Benchmark for BaPr2NiO5 (Immm)

### Volume
| source | value | notes |
|---|---|---|
| r2SCAN+U | 15.16 Å³/atom | calculated |
| r2SCAN+U+rVV10 | 15 Å³/atom | calculated |
| DFT (r2SCAN) | 15.08 Å³/atom | calculated |
| lab | 14.85 Å³/atom | diffraction |